Computed values

With r2SCAN, we obtain for Ba3Nb2ZrO9 (P-3m1) a volume per atom of 14.1 Å³ per atom.
Calculations on TaNbPd4 (Cmmm) (+1% biaxial strain in the (001) plane) with r2SCAN yield a volume per atom of 16.0 Å³ per atom.
With MACE-MPA-0 (machine-learned potential), we obtain for ordered Sn0.25Ge0.25Si0.5O2 (Pm) a volume per atom of 9.5 Å³ per atom.
Calculations on SmAgO3 (Pm-3m) with PET-OMat-S (machine-learned potential) yield a volume per atom of 13.3 Å³ per atom.
With PET-MAD-S 1.6 (machine-learned potential), we obtain for TaTiNb4Ge4 (P4/m) (+1.5% biaxial strain in the (110) plane) a volume per atom of 16.8 Å³ per atom.
Calculations on PtRuGeSi (Pm) with PBEsol yield a volume per atom of 14.6 Å³ per atom.
Calculations on LiBa2O6I (Fm-3m) with LDA yield a volume per atom of 13.2 Å³ per atom.
With r²SCAN+rVV10, we obtain for TiTaMoCo (Imm2) a volume per atom of 15.2 Å³ per atom.
Calculations on HfSnO4 (P-4m2) with r2SCAN yield a volume per atom of 11.2 Å³ per atom.
With PBEsol, we obtain for Fe4Co3Pt (I4/mmm) a volume per atom of 11.6 Å³ per atom.
With PET-OMat-S (machine-learned potential), we obtain for Fe2Pt2PdNi2 (C2/m) (-0.5% uniaxial strain along [001]) a volume per atom of 12.8 Å³ per atom.
Calculations on Mo3NP (Cmcm) with r2SCAN yield a volume per atom of 12.6 Å³ per atom.
Calculations on B2 TiRu (-1% uniaxial strain along [111]) with r2SCAN yield a volume per atom of 14.4 Å³ per atom. In experiments on unstrained TiRu (Pm-3m), the volume is 14.42 Å³/atom (diffraction).
With PBEsol, we obtain for ScTiCu4In2 (P4/mmm) (P4/mmm order with 100% unlike pairs) a volume per atom of 15.1 Å³ per atom.
With LDA, we obtain for NaAlS2 (R3m) a volume per atom of 18.8 Å³ per atom.
With BLYP, we obtain for Ru a volume per atom of 14.4 Å³ per atom. As measured, Ru (P63/mmc) has a volume of 13.57 Å³/atom (diffraction).
With r²SCAN+D3(BJ), we obtain for C7H5IO2 (P2_1) a volume per atom of 11.7 Å³ per atom. As measured, it has a volume of 11.98 Å³/atom (153 K, diffraction).
Calculations on CS2 (Pbcn) with HSE06+D3 yield a volume per atom of 30.3 Å³ per atom.
Calculations on Ne (Fm-3m) with LDA yield a volume per atom of 14.4 Å³ per atom.
With WC, we obtain for Ca2ScO3F (P4/nmm) a volume per atom of 13.6 Å³ per atom.
Calculations on W4IrRhAl6 (P-3m1) with r2SCAN yield a volume per atom of 14.3 Å³ per atom.
Calculations on V5C6 (Cmmm) with PBEsol yield a volume per atom of 8.3 Å³ per atom.
With optPBE-vdW, we obtain for Ba3Ag2P4 (C2/m) a volume per atom of 25.9 Å³ per atom.
With PBEsol+D3(BJ), we obtain for AlAsSiS (P3m1) (+1% biaxial strain in the (0001) plane) a volume per atom of 21.4 Å³ per atom.
With r2SCAN, we obtain for Re3TiS4Te4 (R3m) a volume per atom of 22.4 Å³ per atom.
Calculations on IrF4 (Fdd2) with CHGNet 0.3.0 (machine-learned potential) (remark: doubtful: it relaxed to a cell whose proportions differ from the given one's by over 8%) yield a volume per atom of 14.2 Å³ per atom.
Calculations on AlB2-type NbB2 (P6/mmm) with PBEsol yield a volume per atom of 9.1 Å³ per atom.
With r²SCAN+D3(BJ)-ATM, we obtain for C4O2S4 (P21/c) (at 1.5 GPa) a volume per atom of 15.3 Å³ per atom. In the lab, C4O2S4 (P21/c) at ambient pressure shows a volume of 17.27 Å³/atom (293 K, diffraction).
Calculations on PbB2HfO6 (R-3) with HSE06 yield a volume per atom of 12.3 Å³ per atom.
With HSE06, we obtain for MgAg2Mn2O6 (R-3) a volume per atom of 11.6 Å³ per atom.
With r2SCAN, we obtain for Mo5Cr (C2/m) (-0.5% uniaxial strain along [010]) a volume per atom of 15.0 Å³ per atom.
With PET-MAD-S 1.6 (machine-learned potential), we obtain for AuCdSb (P213) a volume per atom of 24.7 Å³ per atom.